First-principles data

* A15 Cr$_3$Pt, 6 GPa: PET-MAD-S 1.6 (machine-learned potential) volume 12.2 Å³/atom [experimental value: Cr3Pt (Pm-3n) at ambient pressure: volume 13.08 Å³/atom (diffraction)]
* NaHTe in P2$_1$/m, No. 11: DFT-PBEsol volume 23.1 Å³/atom
* VFeF$_6$ in R$\bar{3}$, No. 148, under biaxial strain of +2% in the (0001) plane: DFT-PBEsol volume 14.2 Å³/atom
* Rb2SeBr4 in I4/mmm, +1% biaxial strain in the (110) plane: DFT-PBEsol volume 37.6 Å³/atom
* SnSi4Ge3C2 in Imm2: hybrid DFT (HSE06) volume 17.2 Å³/atom
* Cu$_2$Co in P$\bar{3}$m1, No. 164: EAM (force field) volume 12.1 Å³/atom
* GaAl$_4$AsSb$_4$ in R3m, No. 160, under biaxial strain of -1.5% in the (0001) plane: hybrid DFT (HSE06) volume 27.4 Å³/atom
* ordered Ba$_{0.5}$Sr$_{0.5}$Cl$_2$ in P4/mmm, No. 123, (1,1) superlattice: DFT-PBEsol volume 29.5 Å³/atom
* Ni$_2$CuAl in P4/mmm, No. 123: DFT (LDA) volume 10.8 Å³/atom
* RbTaF$_3$ in Pm$\bar{3}$m, No. 221, under biaxial strain of -2.25% in the (001) plane: r²SCAN+SOC volume 15.7 Å³/atom
* YRuCu in Imma, -1% biaxial strain in the (001) plane: DFT (r2SCAN) volume 16.8 Å³/atom
* Mg$_4$CdZnO$_6$ in P$\bar{3}$m1, No. 164: hybrid DFT (HSE06) volume 10.0 Å³/atom
* AuAl in P4/nmm, No. 129: hybrid DFT (HSE06) volume 16.6 Å³/atom
* ordered Sr$_{0.5}$Ca$_{0.5}$Te in R$\bar{3}$m, No. 166: DFT-PBEsol volume 33.5 Å³/atom
* Fe$_8$Ga$_2$AlZn in P$\bar{1}$, No. 2: hybrid DFT (HSE06) volume 12.8 Å³/atom
* LaCoAl$_5$ in P4/mmm, No. 123, 4.5 GPa: hybrid DFT (HSE06) volume 17.5 Å³/atom